First-principles data

## FeSb2O6 (space group P42/mnm)
HSE results
maximum magnetic moment on an individual atom: 3.48 Bohr magnetons
saturation magnetisation μ_0M_s: 0.00 T
lowest energy among non-FM spin configurations, referenced to FM: -3 meV per magnetic atom

## OsY₄Te (space group Pnma)
r2SCAN+rVV10 results
remark: the magnetic order is undecided
maximum magnetic moment on an individual atom: 0.07 Bohr magnetons
saturation magnetisation μ_0M_s: 0.03 T
magnitude of the spin polarisation of the Fermi-level density of states: 10 %

## Ga₂Mn₂LuC (space group P4/mmm)
r²SCAN results
maximum magnetic moment on an individual atom: 2.73 Bohr magnetons
saturation magnetisation μ_0M_s: 0.00 T
magnitude of the spin polarisation of the Fermi-level density of states: 0.00 %
lowest energy among non-FM spin configurations, referenced to FM: -44 meV per magnetic atom

## Pb₃La₅C (space group P6₃/mcm)
r²SCAN results
remark: the magnetic order is undecided
maximum magnetic moment on an individual atom: 0.13 Bohr magnetons
saturation magnetisation μ_0M_s: 0.05 T
magnitude of the spin polarisation of the Fermi-level density of states: 46 %

## Ni6GaSi (space group P4/mmm)
r²SCAN results
maximum magnetic moment on an individual atom: 0.27 Bohr magnetons
saturation magnetisation μ_0M_s: 0.17 T
magnitude of the spin polarisation of the Fermi-level density of states: 74 %
lowest energy among non-FM spin configurations, referenced to FM: 13 meV per magnetic atom

## Y16Mo15O48Se (space group P-1)
r2SCAN+U results
maximum magnetic moment on an individual atom: 1.69 Bohr magnetons
saturation magnetisation μ_0M_s: 0.02 T
lowest energy among non-FM spin configurations, referenced to FM: -48 meV per magnetic atom

## Mo3Ni3C (space group Fd-3m)
r²SCAN results
remark: the magnetic order is undecided
maximum magnetic moment on an individual atom: 0.20 Bohr magnetons
saturation magnetisation μ_0M_s: 0.10 T
magnitude of the spin polarisation of the Fermi-level density of states: 15 %
lowest energy among non-FM spin configurations, referenced to FM: 1 meV per magnetic atom

## strontium cobalt tungstate (space group C2/m)
r2SCAN+U results
maximum magnetic moment on an individual atom: 2.62 Bohr magnetons
saturation magnetisation μ_0M_s: 0.00 T
lowest energy among non-FM spin configurations, referenced to FM: -9 meV per magnetic atom
measured: Sr2CoWO6 (P21/c): ordered moment = 2.35 μB (powder, for Co, 4 K, neutron diffraction)

## Co₆Fe (space group R3̄)
revTPSS results
maximum magnetic moment on an individual atom: 2.61 Bohr magnetons
saturation magnetisation μ_0M_s: 1.99 T
magnitude of the spin polarisation of the Fermi-level density of states: 68 %
lowest energy among non-FM spin configurations, referenced to FM: 110 meV per magnetic atom

## Cu₄USi₂ (space group Pnnm)
r²SCAN results
maximum magnetic moment on an individual atom: 2.24 Bohr magnetons
saturation magnetisation μ_0M_s: 0.00 T
magnitude of the spin polarisation of the Fermi-level density of states: 0.00 %
lowest energy among non-FM spin configurations, referenced to FM: -9 meV per magnetic atom

## MnGe₂Se₄ (space group Cc)
r²SCAN results
maximum magnetic moment on an individual atom: 4.24 Bohr magnetons
saturation magnetisation μ_0M_s: 0.00 T
lowest energy among non-FM spin configurations, referenced to FM: -13 meV per magnetic atom

## OsCo₃O₈ (space group Immm)
r²SCAN results
remark: the magnetic order is undecided
maximum magnetic moment on an individual atom: 0.41 Bohr magnetons
saturation magnetisation μ_0M_s: 0.10 T
magnitude of the spin polarisation of the Fermi-level density of states: 50 %
lowest energy among non-FM spin configurations, referenced to FM: -1 meV per magnetic atom